{"compound": "trigonal Ti₂N (titanium nitride)", "space_group": "#164", "method": "HSE06", "cell volume per atom [Å³/atom]": 12, "experimental value": "Ti2N (I41/amd): volume = 12.58 Å³/atom (diffraction)"}
{"compound": "tetragonal RuO₂ (ruthenium oxide)", "space_group": "#136", "method": "GFN1-xTB (tight binding)", "cell volume per atom [Å³/atom]": 11, "experimental value": "volume = 10.46 Å³/atom (diffraction)"}
{"compound": "orthorhombic Ge2 N4 Si1", "space_group": "#74", "system": "-2.25% equibiaxial strain in (001)", "method": "PBEsol", "cell volume per atom [Å³/atom]": 9}
{"compound": "tetragonal Ta-V-Mo-Ru compound TaVMoRu", "space_group": "#99", "system": "+1% equibiaxial strain in (100)", "method": "r2SCAN", "cell volume per atom [Å³/atom]": 15}
{"compound": "KSrIrH6", "space_group": "F-43m", "method": "SevenNet-l3i5 (machine-learned potential)", "cell volume per atom [Å³/atom]": 13}
{"compound": "tetragonal Br5 Cs2 Mo1 O1", "space_group": "#107", "system": "+3% equibiaxial strain in (001)", "method": "HSE06", "cell volume per atom [Å³/atom]": 37}
{"compound": "tetragonal Zr-Ni-Ga compound Zr₄NiGa", "space_group": "#97", "method": "MACE-MPA-0 (machine-learned potential)", "cell volume per atom [Å³/atom]": 20}
{"compound": "monoclinic Cs2 S3 Si1", "space_group": "#12", "system": "under uniaxial strain of -1.5% in the [010] direction", "method": "r2SCAN", "cell volume per atom [Å³/atom]": 33}
{"compound": "Pd4Cu3", "space_group": "R3", "method": "EAM (force field)", "cell volume per atom [Å³/atom]": 14}
{"compound": "WP2", "space_group": "C2/m", "method": "LDA", "cell volume per atom [Å³/atom]": 14, "experimental value": "volume = 14.60 Å³/atom (diffraction)"}
{"compound": "PbSi3CGe3", "space_group": "Pmm2", "system": "+2.4% biaxial strain in the (100) plane", "method": "GFN1-xTB (tight binding)", "cell volume per atom [Å³/atom]": 22}
{"compound": "chalcopyrite AgGaTe₂", "method": "optB88-vdW", "cell volume per atom [Å³/atom]": 32, "experimental value": "volume = 29.51 Å³/atom (diffraction)"}
{"compound": "Sr2Ge3Al", "space_group": "P-6m2", "method": "r2SCAN+SOC", "cell volume per atom [Å³/atom]": 25}
{"compound": "tetragonal Au₂In₂BiSb (gold indium bismuth antimonide)", "space_group": "#115", "method": "SCAN+rVV10", "cell volume per atom [Å³/atom]": 25}
{"compound": "hexagonal Bi1 F1 Te1", "space_group": "#186", "method": "PET-MAD-S 1.6 (machine-learned potential)", "cell volume per atom [Å³/atom]": 28}
{"compound": "AuCd-type MoPt", "method": "PBEsol", "cell volume per atom [Å³/atom]": 15}